First-principles data

Crystal & Space group & Case & Functional & Result & experiment \\
\hline
WSb2O6 & Pc & - & r2SCAN & density ρ 6.77 g/cm^3; signed distance to the hull of all other phases (positive above) -22 meV per atom; cohesive energy 5.18 eV per atom & WSb2O6 (tungstibite, P21212): density 6.9 g/cm³ (single crystal) \\
Heusler ScAu2Al & - & - & anisotropic Eliashberg theory in PBEsol & Tc obtained by solving the anisotropic Eliashberg equations 4.6 K & superconducting temperature 4.95 K (from the heat capacity, on a polycrystal) \\
Ca5Rh6Sb6 & Im-3m & - & r2SCAN & calculated electronic band gap 0.0 eV & - \\
HgScAsI2 & P3m1 & - & r2SCAN+rVV10, averaged at 300 K & direction-averaged hole mass 1.38 m_e & - \\
Li2CrO3 & C2/m & - & HSE06 & maximum on-site magnetic moment 1.65 μ_B; μ_0M_s 0.00 T; energy by which FM order is favored over the best competing order -7 meV per magnetic atom & - \\
NaNbO2(OH)2 & Pnc2 & - & r2SCAN & density ρ 3.66 g/cm^3; cohesive energy 4.99 eV per atom & - \\
La2CeO5 & R-3m & non-spin-polarized & r2SCAN & density ρ 6.76 g/cm^3; cohesive energy 6.94 eV per atom & - \\
V3OBr6 & C2/m & - & r2SCAN+rVV10 & volume 24 Å3/atom & - \\
SrZn2N2 & P-3m1 & - & HSE06 & calculated lowest direct bandgap 1.65 eV; density ρ 6.08 g/cm^3; signed distance to the hull of all other phases (positive above) 3 meV per atom & band gap 1.6 eV (powder) \\
clinopyroxene NaInGe2O6 & - & - & HSE06 & E_f -1.8 eV per atom & - \\
Li2AgSn2 & I41/amd & - & r2SCAN & spectral bandwidth of optical hyperbolicity 0.00 eV; chroma in the L*a*b* color space 3; CIELAB lightness 88; a* 0.00; color coordinate b* 3; smallest principal plasma frequency ħω_p 5.57 eV & - \\
Cs2AuScI6 & P4/mmm & - & r2SCAN+rVV10 & electron effective mass for density of states calculations 0.26 m_e; m*e along the lightest axis 0.25 m_e; heaviest principal electron mass 0.30 m_e; energy separation to the next conduction band at the CBM 0.88 eV; valence-band DOS effective mass 1.23 m_e; lowest hole effective mass in any crystal direction 0.56 m_e & - \\